HSEsol gives an atomically thin sheet of MoSTe (R3m) (2 layers) (remark: doubtful) an EA of 3.28 eV.
PBE+rVV10L gives the (010) surface of Nb2AsP (Imm2) (3.4 Å film) an EA of 4.83 eV.
HSE06@PBE predicts that the (100) surface of GeSiO4 (P-421m) (6.5 Å film) has an EA of 5.09 eV.
Experimentally, SiO2 (amorphous) has an electron affinity of 0.9 eV (298 K). PBEsol gives the (001) surface plane of low cristobalite (SiO2) (5.3 Å film) an EA of 4.43 eV.
LDA gives the (10-10) surface plane of hexagonal InGaO3 (11.4 Å film) an EA of 5.13 eV.
PBE+D3(BJ) gives a sheet of CdMgCl4 (C2/m) (3 layers) an EA of 3.84 eV.
WC predicts that an atomically thin sheet of Bi3SbSeTe5 (remark: doubtful) has an EA of 4.72 eV.
PBEsol predicts that the (010) surface plane of OsSbSe (P2_1/c) (6.3 Å film) has an EA of 4.59 eV.
PBE gives a Sn_Ge center in a sheet of MgGeBr6 (1 in 4) an EA of 5.58 eV.
LDA predicts that the (11-20) surface plane of ordered In0.5Ga0.5As0.75Sb0.25 (R3m) (10.6 Å film) has an EA of 4.29 eV.
Experiment gives CdTe (F-43m) an electron affinity of 4.28 eV. BLYP predicts that the (11-20) surface plane of wurtzite CdTe (11.7 Å film) has an EA of 3.78 eV.
LDA predicts that a Si_B center in a sheet of BN (1 in 16) has an EA of 3.21 eV.
r2SCAN predicts that the (11-20) surface plane of 2H-AgCoO2 (7.2 Å film) has an EA of 4.56 eV.
rSCAN gives an atomically thin sheet of PbBrI (R3m) (1 layer) (remark: doubtful) an EA of 3.74 eV.
rev-vdW-DF2 gives an atomically thin sheet of PtPdSe2S2 (Pc) (1 layer) (remark: doubtful) an EA of 4.52 eV.
WC gives an atomically thin sheet of BiSbS2Te an EA of 4.93 eV.
PBEsol gives the (10-10) surface plane of InAlO3 (P6_3/mmc) (5.6 Å film) an EA of 4.48 eV.
PBE+D3(BJ) predicts that an atomically thin sheet of ordered W0.5Mo0.5SSe (Pm) (3 layers) has an EA of 4.09 eV.
r2SCAN+SOC predicts that a (110) film of GaP (about 10 Å thick, with Sb for the outermost P) has an EA of 4.10 eV.
PBE+D3 gives the (010) surface plane of wurtzite-derived MgGeN2 (16.6 Å film) an EA of 2.98 eV.
PBEsol gives the (100) surface plane of ordered Ga0.2Al0.8P (I-4) (17.3 Å film) an EA of 4.72 eV.
PBE+D3 gives an atomically thin sheet of BiSbTe3 (R3m) (2 layers) an EA of 4.37 eV.
Experiment gives In2O3 (Ia-3) an electron affinity of 4.5 eV. LAK predicts that the (110) surface plane of In2O3 (C2/m) (12.7 Å film) has an EA of 4.72 eV.
PW91 gives the (101) surface plane of Hf2N2O (I4/mmm) (7.4 Å film) an EA of 2.47 eV.